{"formula": "rhombohedral HgSiN2", "sg": "R3m, no. 160", "xc": "PBEsol", "V/N [A^3/atom]": 12.4}
{"formula": "orthorhombic InAl2P3", "sg": "Pmm2, no. 25", "case": "-3.6% biaxial (010) strain at constant perpendicular cell length", "xc": "GFN1-xTB (tight binding)", "strain energy Es [meV per atom]": 32.58, "avg. in-plane stress (+ = tension) [GPa]": -6.821}
{"formula": "orthorhombic NaMnCl4", "sg": "Cmmm, no. 65", "xc": "PBEsol", "crystal density [g/cm3]": 2.634, "mean nearest-neighbour distance [Å]": 2.384, "lattice parameter a [Å]": 8.397, "lattice parameter b [Å]": 8.893, "lattice parameter c [Å]": 3.709, "average first-shell bond length around the Cl site [Å]": 2.379}
{"formula": "orthorhombic SnCSi2O8", "sg": "Imm2, no. 44", "case": "external pressure of 5 GPa", "xc": "PBEsol", "V/N [A^3/atom]": 8.7}
{"formula": "hexagonal ordered K0.5Li0.5Te", "sg": "P63/mmc, no. 194", "case": "external pressure of 0.5 GPa", "xc": "PET-OMAD-S (machine-learned potential)", "V/N [A^3/atom]": 32.9}
{"formula": "trigonal GaNbCGe", "sg": "P3m1, no. 156", "xc": "PBEsol", "V/N [A^3/atom]": 15.9}
{"formula": "tetragonal BaCr2Bi2O", "sg": "P4/mmm, no. 123", "xc": "PBE", "lattice parameter a [Å]": 4.146, "lattice parameter c [Å]": 8.329, "crystal density [g/cm3]": 7.831, "mean nearest-neighbour distance [Å]": 2.606}
{"formula": "monoclinic Fe3Co3PtNi5", "sg": "Pm, no. 6", "case": "-2.4% [001] uniaxial strain", "xc": "PBEsol", "net magnetic moment μ [μB per atom]": 1.35}
{"formula": "cubic zirconium orthosilicate (ZrSiO4)", "sg": "F-43m, no. 216", "lab value": "ZrSiO4 (phase not stated): formation enthalpy -2033.4 kJ/mol (298 K)", "xc": "r2SCAN", "remark": "doubtful: it includes the strain energy of another functional's geometry", "ΔHf [eV/atom]": -3.17}
{"formula": "trigonal HfTiNbN3", "sg": "P-3m1, no. 164", "case": "+3% [0001] uniaxial strain", "xc": "PBEsol", "V/N [A^3/atom]": 10.5}
{"formula": "Cs4GaNbBr12", "sg": "R-3m", "xc": "SevenNet-l3i5 (machine-learned potential)", "ΔHf [eV/atom]": -1.40}
{"formula": "orthorhombic Sc2InAl2N5", "sg": "Immm, no. 71", "case": "external pressure of 3 GPa", "xc": "PBEsol", "longest center-to-vertex distance in the N coordination polyhedron [Å]": 2.263, "ΔV/V0 [%]": -1.338}
{"formula": "PtAl2", "sg": "I4/mmm", "xc": "PBE", "DOS near EF (about ±0.2 eV) [states/eV per atom]": 0.241, "⟨vF⟩ [10⁵ m/s]": 9.672, "GH [GPa]": 45.23, "VRH-averaged elastic modulus E [GPa]": 123.0, "Poisson's ratio (Voigt–Reuss–Hill average)": 0.359}
{"formula": "ZrSnS2Se2", "case": "ultrathin sheet", "xc": "rev-vdW-DF2", "ΔHf [eV/atom]": -0.86}
{"formula": "SrLa2Sn3O9", "sg": "P-3m1", "case": "at 5 GPa", "xc": "PBEsol", "ΔV/V0 [%]": -4.534}
{"formula": "monoclinic Ni2Cu3", "sg": "C2/m, no. 12", "case": "ε_biax = -1.5% in the (001) plane", "xc": "PBEsol", "remark": "doubtful: the average over energy may be far from the value at the Fermi level itself, and can even change the other way", "DOS near EF (about ±0.2 eV) [states/eV per atom]": 0.765}
{"formula": "rhombohedral ordered Mg0.5Zn0.5Te", "sg": "R3m, no. 160", "xc": "LDA", "GH [GPa]": 17.10, "VRH-averaged elastic modulus E [GPa]": 45.61, "elastic stiffness c11 [GPa]": 72.42, "elastic stiffness c12 [GPa]": 32.78, "elastic stiffness c13 [GPa]": 29.89}
{"formula": "orthorhombic indium vanadate (InVO4)", "sg": "Cmmm, no. 65", "xc": "AM05", "computed band gap Eg [eV]": 0.50}
{"formula": "orthorhombic Ti2ZrMoSi4", "sg": "Pmm2, no. 25", "xc": "PBE", "V/N [A^3/atom]": 15.8}
{"formula": "4H-silicon carbide", "sg": "P63mc, no. 186", "case": "ε_biax = -1% in the (11-20) plane", "lab value": "unstrained SiC (R3m): volume 10.35 Å³/atom (diffraction)", "xc": "PBEsol", "V/N [A^3/atom]": 10.2}
{"formula": "TaRuRhAl", "sg": "P4mm", "xc": "r2SCAN", "V/N [A^3/atom]": 14.6}
{"formula": "rocksalt hafnium mononitride", "case": "ε_biax = -0.8% in the (001) plane", "lab value": "unstrained HfN (Fm-3m): volume 11.53 Å³/atom (diffraction)", "xc": "r2SCAN", "V/N [A^3/atom]": 11.4}
{"formula": "rhombohedral Zn3InScO6", "sg": "R3m, no. 160", "xc": "r2SCAN+D3(BJ)", "ΔHf [eV/atom]": -2.14}
{"formula": "orthorhombic AgMnMoO4", "sg": "Imma, no. 74", "xc": "PBE+U", "V/N [A^3/atom]": 13.6}